DFT results

LiLuMgN2 (lithium lutetium magnesium nitride) (P3m1) by DD-r²SCANH with spin-orbit coupling → bandgap difference (lowest direct − fundamental, DD-r2SCANH) 0.64 eV
Nb2NSe2 (R-3m) by r²SCAN+rVV10 → cell volume per atom 17.4 A^3/atom
Zr6Sb2Se (P-62m) by r2SCAN → cell volume per atom 21.6 A^3/atom
ordered PtCd0.5Zn0.5 (P4/mmm) by r2SCAN → lowest principal value of ρe-ph at 300 K from the r2SCAN functional 2.74 μΩ·cm, r2SCAN electrical resistivity anisotropy ratio (max/min) 1.43, Ziman resistivity ρe-ph at T = 77 K (r²SCAN) 0.68 μΩ·cm, phonon-limited (1/ρ)(dρ/dT) at T = 300 K from r2SCAN 0.347 % per K, Drude transport lifetime τtr at T = 300 K 27.7 fs, intraband plasma energy at the r2SCAN level 7.18 eV
K3VO4 (I-42m) by r²SCAN, static, by perturbation theory → static powder d_eff 1.54 pm/V, maximum co-polarised NLO coefficient d in the static limit 2.10 pm/V
TlVO3 (thallium vanadium oxide) (Cm) by HSE06 → calculated minimum vertical gap between the valence and conduction bands 2.80 eV
FeSi (Pm-3m) by the RPA on formation and cohesion (on PBE's orbitals) → compound formation energy from RPA total energies -0.28 eV per atom, RPA cohesive energy 4.53 eV per atom; vs experiment: FeSi (P213): formation enthalpy = -80.3 kJ/mol, or -0.416 eV/atom (298 K)
CuCl (copper chloride) (I-4) by r²SCAN+rVV10 → net spin moment 0.00 μB per atom
ZnBe2(BO3)2 (P-1) by r²SCAN+rVV10 → low-frequency dielectric constant 9.8
InPb intermetallic (P4/nmm) by r²SCAN+rVV10 → formation enthalpy 0.01 eV per atom; vs experiment: InPb (alloy, Fm-3m): formation enthalpy = 2.594 kJ/mol (315 K, liquid tin solution calorimetry)
Ca2Hg2Te (calcium mercury telluride) (R-3m) by r²SCAN, from the Fermi surface → mean free-carrier plasma frequency ωpl 3.13 eV
ZnGaBS4 (I-4), temperature: 300, doping: 19 by r2SCAN → transport effective mass at an electron density of 10¹⁹ cm⁻³ and 300 K 0.48 m_e, Nv*K* (n-type, 10¹⁹ cm⁻³, 300 K) 1.1, n-type PF_max (best axis, 300 K, τ = 10 fs) 3.6 μW/(cm K²), conductivity effective mass m*c for 10¹⁹ cm⁻³ p-type doping at 300 K 0.88 m_e, p-type complexity factor Nv*K* at 300 K and p = 10¹⁹ cm⁻³ 4.2, doping-optimized p-type power factor along the most favorable axis at 300 K for a 10 fs scattering time 26.4 μW/(cm K²)
Cs2HfCl6 (cesium hafnium chloride) (P-3m1) by HSE06 → formation enthalpy -2.17 eV per atom
CsZnAs (cesium zinc arsenide) (P6_3/mmc) by r²SCAN+rVV10 (remark: without LO-TO splitting) → ω_max(Γ) 237 cm-1
LiPrHoAl intermetallic (F-43m) by r2SCAN → formation enthalpy -0.23 eV per atom
Mg4Nb2O9 (magnesium niobium oxide) (P-3c1) by r2SCAN → crystallographic density Dx 4.39 g/cm^3, formation energy with respect to competing phases -16 meV per atom, E_coh 6.02 eV per atom
chalcopyrite BeSnAs2 by r2SCAN → crystallographic density Dx 5.18 g/cm^3, formation energy with respect to competing phases -73 meV per atom, E_coh 3.45 eV per atom
Ti2FeRu (Fm-3m) by PBEsol → net spin moment 0.00 μB per atom
La3VSb5 (P63/mcm) by a learned potential, quasi-harmonic to first order, on a structure that the potential relaxed and DFT didn't → αL (directional avg., 300 K, ML potential) 15.2 ppm/°C, Grüneisen γ (300 K, ML potential) 2.00, thermal pressure coefficient at 300 K from a machine-learning potential 2.99 MPa/K, lattice thermal expansion coefficient (1/a)(da/dT) at 300 K with an ML potential 13.7 ppm/°C, b-axis CTE at 300 K (ML potential) 13.7 ppm/°C, thermal expansion coefficient along the c axis at 300 K from a machine-learned potential 18.3 ppm/°C
LiNbO3-type LiTaO3 by DD-r²SCANH with spin-orbit coupling → calculated Eg 6.09 eV; vs experiment: band gap = 4.7 eV
Pt3Ga2Al3Si (platinum gallium aluminum silicide) (Imm2) by PBEsol → net spin moment 0.00 μB per atom
CoCu2Be2 (I4/mmm) by r²SCAN+rVV10 → net spin moment 0.00 μB per atom
Ba2SrSi6 (barium strontium silicide) (P-3m1) by PBE → cell volume per atom 24.8 A^3/atom
SrYAl2Si2 (P63/mmc) by r2SCAN → cell volume per atom 22.5 A^3/atom
Mg5Ga3 (C2/m) by r2SCAN → crystallographic density Dx 3.45 g/cm^3, formation energy with respect to competing phases 29 meV per atom, E_coh 2.26 eV per atom, electronic density of states at the Fermi level N(EF) 0.41 per eV per atom
ThRu2Si2 (thorium ruthenium silicide) (I4/mmm) by r2SCAN → crystallographic density Dx 9.44 g/cm^3, E_coh 6.57 eV per atom, electronic density of states at the Fermi level N(EF) 0.45 per eV per atom
Na2Zr(BO3)2 (R-3) by r2SCAN → formation enthalpy -2.80 eV per atom
Tl2Be3S4 (thallium beryllium sulfide) (C222) by r2SCAN → cell volume per atom 19.2 A^3/atom
gamma-Ag3SI by r2SCAN → crystallographic density Dx 6.79 g/cm^3, formation energy with respect to competing phases 31 meV per atom, E_coh 2.73 eV per atom; vs experiment: Ag3SI (β, Pm-3m): density = 6.86 g/cm³ (single crystal, measured density)
4H-PbI2 by DD-RSH-CAM with spin-orbit coupling → calculated DD-RSH-CAM minimum direct gap minus fundamental gap 0.00 eV
HgZn2Se2Br2 (P-4m2) by r²SCAN+rVV10 → net spin moment 0.00 μB per atom
SbOBr (Pnma) by HSE06 → calculated Eg 3.24 eV